First-principles data

Q: What does DFT-PBE give for P on the O site in α-Al$_2$O$_3$ (1 out of 24)?
A: The total spin moment m$_s$ of the cell is 1 μ_B and the maximum site-projected spin moment is 0.295 μ_B.

Task: estimate the PET-MAD-S 1.6 (machine-learned potential) result for the (100) InPb$_4$Te$_5$ surface (I4/mmm) (film thickness 6.8 Å).
Answer: surface energy σ 0.45 J m-2

Task: estimate the HSE06@PBE result for the (010) Al$_4$As$_3$F$_3$ surface (Cm) (film thickness 7.9 Å).
Answer: electron affinity 3.50 eV

Task: estimate the hybrid DFT (HSE06) result for a neutral Li-on-Mg antisite in half-Heusler LiMgBi (supercell of 24 atoms) (remark: doubtful).
Answer: total spin moment m$_s$ of the cell 0.249 μ_B and maximum site-projected spin moment 0.039 μ_B

Q: What does SevenNet-l3i5 (machine-learned potential) give for Li$_3$AgMg$_2$C$_4$O$_{12}$ (P1)?
A: The modulus of rigidity (Hill average) is 17.65 GPa, the Hill Young's modulus E$_H$ is 45.71 GPa, the maximum zone-centre phonon frequency ω$_{max}$ of the modelled cell is 1460 cm^-1, the Hill-averaged Poisson ratio is 0.295, the polycrystalline longitudinal sound velocity is 4.529 km/s and the polycrystalline transverse sound velocity is 2.444 km/s.

Task: estimate the PET-OMat-S (machine-learned potential) result for the (010) surface of Ni2Cu3Al5 (Cm) (6.0 Å film).
Answer: surface energy σ 1.51 J m-2

Q: What does SevenNet-0 (machine-learned potential) give for the (110) surface of TiZrCN (P4/mmm) (11.2 Å film)?
A: The surface energy σ is 1.27 J m-2.

Q: What does GW (G0W0 from PBE) give for rock-salt LiCl (Fm-3m)?
A: The calculated E$_g$ is 8.96 eV.
Experimentally, it has a band gap of 9.4 eV.

Task: estimate the DFT (r2SCAN) result for PdNiGe$_2$ (Pmn2$_1$) (remark: doubtful: it includes the strain energy of another functional's geometry).
Answer: formation enthalpy -0.30 eV per atom

Task: estimate the PBE+D3(BJ) result for ZrMoS$_4$ (P-6m2).
Answer: K$_0$ 53 GPa

Task: estimate the PET-OMat-S (machine-learned potential) result for a neutral W vacancy in NbWAlC (P6$_3$mc) (32-atom supercell, elemental reference states).
Answer: ΔE$_f$ 1.66 eV

Task: estimate the DFT (LDA) result for Sc$_3$AlIn$_2$N$_6$ (C2/m).
Answer: mean bond length at the In site for 6-fold coordination 2.276 Å and mean bond length at the Al site for 6-fold coordination 2.143 Å

Q: What does hybrid DFT (HSE06) give for the (11-20) K$_4$ZnP$_2$ surface (R-3m) (film thickness 8.5 Å)?
A: The IP is 3.04 eV.

Task: estimate the DFT-PBEsol result for InSb (I-4m2) (+1% biaxial strain in the (001) plane).
Answer: calculated gap between the highest occupied and lowest unoccupied levels 0.020 eV

Task: estimate the MEAM (force field) result for L12 FeNi3 (Pm-3m) (remark: doubtful: the cell and its end members may not have kept one structure).
Answer: mixing energy relative to Fe and Ni in the Fm-3m structure -99.01 meV/atom

Q: What does DFT (LDA) give for the (110) Nb$_2$CN surface (P4/mmm) (film thickness 8.8 Å)?
A: The DOS within ~0.2 eV of E$_F$ is 0.510 states/eV per atom.

Task: estimate the DFT-PBEsol result for an isolated sheet of scacchite (MnCl$_2$) (R-3m) (2 layers thick) (remark: not the ground state).
Answer: magnetic moment 1.67 μB/atom

Task: estimate the DFT (r2SCAN) result for an isolated sheet of CrSBr.
Answer: magnetic moment 1.00 μB/atom

Task: estimate the DFT-PBEsol result for the (100) NaYBi surface (I4/mmm) (film thickness 9.6 Å).
Answer: DOS within ~0.2 eV of E$_F$ 0.816 states/eV per atom

Q: What does DFT-PBEsol give for a neutral W-on-Mo antisite in a sheet of WMo2S6 (36-atom cell)?
A: The geometric thickness (center to center of the outermost atoms) is 3.129 Å, the average outward breathing displacement of the defect's nearest neighbours is 0.002 Å and the largest atomic shift in the host crystal is 0.005 Å.

Q: What does DFT-PBE give for P on the Ge site (next to 3 Si and 1 Sn) in SnSi$_2$Ge$_3$ (P3m1) (8.33% P-doped)?
A: The cell length a is 4.105 Å, the c-axis length is 10.01 Å, the average of the 4 shortest interatomic distances from the doping site is 2.493 Å and the relative variation of the volume per atom is -0.436 %.

Task: estimate the DFT-PBEsol result for Zn substituting for P in a sheet of P (1 in 32).
Answer: work function Φ 5.65 eV

Q: What does GFN1-xTB (tight binding) give for ordered InP$_{0.75}$Sb$_{0.25}$ (P-43m)?
A: The modulus of rigidity (Hill average) is 12.53 GPa, the Hill Young's modulus E$_H$ is 35.24 GPa, the elastic constant C$_{11}$ is 76.99 GPa, the elastic constant C$_{12}$ is 55.04 GPa, the elastic constant C$_{44}$ is 13.69 GPa and the Hill-averaged Poisson ratio is 0.406.

Q: What does DFT-PBEsol give for Pb on the Na site in Na$_2$Zn$_2$S$_3$ (P2$_1$/c) (1 out of 8)?
A: The total spin moment m$_s$ of the cell is 1.001 μ_B and the maximum site-projected spin moment is 0.262 μ_B.